Simulation summary

Co2NiPt2CuAl6 (Pmm2, no. 25) by PBEsol => D_calc 8.634 g/cc, avg. NN distance rNN 2.496 Å, unit-cell edge length a 2.985 Å, unit-cell parameter b 4.129 Å, lattice parameter c 12.36 Å, mean bond length at the Ni site for 8-fold coordination 2.533 Å
BaCu2O2 (I41/amd, no. 141) by r2SCAN => D_calc 5.970 g/cc, avg. NN distance rNN 1.992 Å, unit-cell edge length a 5.726 Å, mean bond length at the Ba site for 6-fold coordination 2.786 Å [lab value: a = 5.722, c = 10.064 Å (diffraction)]
Sn2Si2Ge3C (R3m, no. 160) by PBE => D_calc 4.873 g/cc, avg. NN distance rNN 2.301 Å, unit-cell edge length a 3.967 Å, lattice parameter c 39.27 Å, mean bond length at the Ge site for 4-fold coordination 2.502 Å, mean bond length at the C site for 4-fold coordination 2.263 Å
Cs6ZnSe4 (P63mc, no. 186) by PBE => D_calc 4.192 g/cc, avg. NN distance rNN 3.147 Å, unit-cell edge length a 11.06 Å, lattice parameter c 8.820 Å, mean bond length at the Cs site for 9-fold coordination 3.890 Å
Sc2GaAl3N6 (C2/m, no. 12) by PBEsol => D_calc 4.750 g/cc, avg. NN distance rNN 2.071 Å, unit-cell edge length a 5.173 Å, unit-cell parameter b 8.968 Å, lattice parameter c 5.183 Å, ∠(a, c) of the conventional cell 109.3 °
R8 Si by r2SCAN => D_calc 2.570 g/cc, avg. NN distance rNN 2.350 Å, unit-cell edge length a 9.424 Å, lattice parameter c 5.661 Å, mean bond length at the Si site for 4-fold coordination 2.375 Å [lab value: Si (phase not stated): density = 2.33 g/cm³ (p+ diffused layer)]
Ba2Sr4PbSnO2 (P-4m2, no. 115) by LDA => D_calc 5.934 g/cc, avg. NN distance rNN 2.782 Å, unit-cell edge length a 5.208 Å, lattice parameter c 10.14 Å, mean bond length at the Sr site for 2-fold coordination 2.570 Å, mean bond length at the Ba site for 2-fold coordination 2.604 Å
Li4TeSeO8 (Amm2, no. 38) by PBEsol => D_calc 3.758 g/cc, avg. NN distance rNN 1.813 Å, unit-cell edge length a 6.274 Å, unit-cell parameter b 5.839 Å, lattice parameter c 8.742 Å, mean bond length at the Se site for 4-fold coordination 1.672 Å
Al3InGa4As8 (P3m1, no. 156) by PBE => D_calc 4.588 g/cc, avg. NN distance rNN 2.492 Å, unit-cell edge length a 8.170 Å, lattice parameter c 6.724 Å, mean bond length at the In site for 4-fold coordination 2.630 Å, mean bond length at the Al site for 4-fold coordination 2.481 Å
InAl3O6 (R3, no. 146) by PBE => D_calc 4.976 g/cc, avg. NN distance rNN 1.912 Å, unit-cell edge length a 5.005 Å, lattice parameter c 13.46 Å, mean bond length at the Al site for 6-fold coordination 1.953 Å
Pt4Ni2CuAgAl8 (Imm2) by PBE => D_calc 9.433 g/cc, avg. NN distance rNN 2.584 Å, unit-cell edge length a 6.056 Å, unit-cell parameter b 6.140 Å, lattice parameter c 12.17 Å, mean bond length at the Cu site for 14-fold coordination 2.832 Å
Al4AsP3 (P-43m, no. 215) by PBE => D_calc 2.663 g/cc, avg. NN distance rNN 2.401 Å, unit-cell edge length a 5.561 Å, mean bond length at the As site for 4-fold coordination 2.451 Å, mean bond length at the P site for 4-fold coordination 2.394 Å